Ag$_{2}$PdTiO$_{6}$ (C2/m, #12) / HSE06 hybrid DFT / calculated least direct gap: 1.77 eV
YCl$_{3}$ (Cmcm, #63) / HSE06 hybrid DFT / calculated least direct gap: 4.98 eV
LuYO$_{2}$Cl$_{2}$ (P4mm, #99) / r2SCAN meta-GGA / calculated least direct gap: 5.48 eV
GeNCl (P4/nmm, #129) / HSE06 hybrid DFT / calculated least direct gap: 1.97 eV
FeOCl (Pmmn, #59) / r2SCAN+rVV10 / calculated least direct gap: 1.37 eV
ZnBe$_{2}$O$_{3}$ (Imm2, #44) / HSE06 hybrid DFT / calculated least direct gap: 5.17 eV
GaOBr (Pca2$_{1}$, #29) / HSE06 hybrid DFT / calculated least direct gap: 3.30 eV
Nd$_{2}$O$_{2}$Se (P-3m1, #164) / HSE06 hybrid DFT (remark: 4f levels left out) / calculated least direct gap: 3.62 eV
GdCl3 (P63/m) / r2SCAN meta-GGA / calculated least direct gap: 3.45 eV
ZnSnF4 (P-1) / HSE06 hybrid DFT / calculated least direct gap: 4.27 eV
Sr$_{2}$SiS$_{4}$ (P2$_{1}$/m, #11) / HSE06 hybrid DFT / calculated least direct gap: 4.17 eV [experiment: optical gap = 4.35 eV (roughly, the onset of absorption, at an unstated temperature, by diffuse reflectance, on a powder)]
Zn$_{2}$GeS$_{4}$ (I-42m, #121) / HSE06 hybrid DFT / calculated least direct gap: 3.65 eV